Calculated properties

Within r²SCAN, HgIn (space group R-3m) (+2.4% biaxial strain in the (0001) plane) (remark: doubtful: the k-mesh, or the interpolation on it, may be too coarse) is found to have a volume per atom of 26.1 Å³ per atom. In experiments on unstrained HgIn (R-3m), the volume is 24.12 Å³/atom (diffraction).
Within PBEsol, face-centered cubic Pd is found to have an elastic stiffness coefficient c44 of 77.51 GPa, a Hill-averaged Poisson ratio of 0.379, a v_L (polycrystal) of 4.774 km s⁻¹, a transverse acoustic velocity v_T in polycrystalline form of 2.106 km s⁻¹ and a Debye temperature Θ_D from the average sound velocity of 290.1 K. As measured, it has a C44 of 71.7 GPa (fcc, 298 K), a Poisson's ratio of 0.39 (296 K, annealed), a longitudinal speed of sound of 4540 m/s (fcc, 293 K), a transverse speed of sound of 2.005 km/s (cubic, 0 K) and a Debye temperature of 274 K (compiled low-temperature limit).
In₂YAlN₄ (space group I4̄2m) was studied in PET-MAD-S 1.6 (machine-learned potential), where its Hill shear modulus equals 51.17 GPa, its Hill Young's modulus E_H equals 137.0 GPa, its elastic stiffness coefficient c11 equals 195.5 GPa, its elastic stiffness coefficient c12 equals 121.5 GPa, its elastic stiffness coefficient c13 equals 125.0 GPa and its elastic stiffness coefficient c33 equals 151.7 GPa.
Within PBEsol, Zn₂SnGeO₆ (space group C2/m) (remark: doubtful) is found to have a directional harmonic mean hole mass ⟨1/m_h*⟩⁻¹ of 1.436 m_e.
AlB₃N₄ (space group Pmm2) was studied in HSE06@PBE, where its calculated E_g (direct) equals 4.269 eV.
Within optB88-vdW, AlP (space group F4̄3m) (lattice parameters set to AlAs values) is found to have a Hill-averaged Poisson ratio of 0.138, a v_L (polycrystal) of 7.232 km s⁻¹, a transverse acoustic velocity v_T in polycrystalline form of 4.686 km s⁻¹ and a Debye temperature Θ_D from the average sound velocity of 534.1 K. As measured, unstrained AlP (F-43m) has a Debye temperature of 687 K (300 K).
NbV (space group Cmmm) ((010)-plane biaxial strain: +1.2%) was studied in PBE, where its lattice parameter a equals 3.247 angstrom, its length of lattice vector b equals 4.571 angstrom, its lattice parameter c equals 4.324 angstrom, its mass per unit volume equals 7.443 g/cm³, its average distance from each atom to its closest neighbor equals 2.704 angstrom and its shortest Nb nearest-neighbour distance equals 2.704 angstrom.
Within r²SCAN, a nanosheet of SbP is found to have a calculated E_g (direct) of 0.500 eV.
CdZn3O4 (space group P3m1) (+1.5% uniaxial strain along [0001]) was studied in HSE06@PBE, where its calculated bandgap equals 1.69 eV. In the lab, CdZn3O4 (alloy, P63mc) shows a band gap of 2.46 eV (film, near-band-edge luminescence).
Within PBE, CuAlW₂O₈ (space group C2/c) is found to have a directional harmonic mean hole mass ⟨1/m_h*⟩⁻¹ of 2.494 m_e.
Within GFN1-xTB (tight binding), In₂Ga₃AlN₆ (space group P3m1) is found to have a minimum optical phonon frequency ω_min at the Γ point (imaginary modes negative) of 42.17 1/cm.
InAlPSb (space group P3m1) was studied in PBEsol, where its minimum optical phonon frequency ω_min at the Γ point (imaginary modes negative) equals 46.60 1/cm.